PET-OMat-S (machine-learned potential) gives NiPd$_3$Fe$_2$ (C2/m) (remark: without LO-TO splitting) a top zone-centre optical mode of 251 cm-1. LAK gives HfZrCu2 (P4mm) (on the lattice of HfZrAg2) a density of states N(E) averaged over approximately E$_F$ ± 0.2 eV of 0.636 states/eV per atom and a ⟨v$_F$⟩ of 3.783 10⁵ m/s. AM05 predicts that ordered Mg$_{0.5}$Zn$_{0.5}$O (R3m) (at 4 gigapascals) has an average volume per atom of 11.6 Å³/atom. In experiments on unstrained AlSb (F-43m), the highest zone-centre phonon is 319 cm⁻¹ (infrared reststrahlen reflectivity). PET-MAD-S 1.6 (machine-learned potential) gives AlSb (F-43m) (-3.6% biaxial strain in the (001) plane) (remark: without LO-TO splitting) a top zone-centre optical mode of 321 cm-1.